First-principles data

According to r2SCAN meta-GGA, Zr3SnO8 (I-42m) has an atomic volume of 11.4 A^3/atom.
At the MACE-MPA-0 (machine-learned potential) level, MgZn5S4Se2 (P3m1) (+2% biaxial strain in the (0001) plane) shows an atomic volume of 22.5 A^3/atom.
Experiment gives InTe (Fm-3m) a volume of 29.22 Å³/atom (diffraction). According to HSE06+D3, indium monotelluride (P-3m1) has an atomic volume of 36.2 A^3/atom.
According to DFT (PBEsol), Rb2PdOSe (Imm2) has an atomic volume of 23.4 A^3/atom.
According to r2SCAN meta-GGA, CsScSeTe (R3m) has an atomic volume of 32.6 A^3/atom.
According to r2SCAN+D3(BJ), Ga2SeS (R3m) (uniaxial [1-100] strain of -1%) has an atomic volume of 22.9 A^3/atom.
At the vdW-DF3-opt2 level, SrIr2As2 (I4/mmm) shows an atomic volume of 20.1 A^3/atom.
At the MS2 level, InAuMg (F-43m) shows an atomic volume of 22.1 A^3/atom.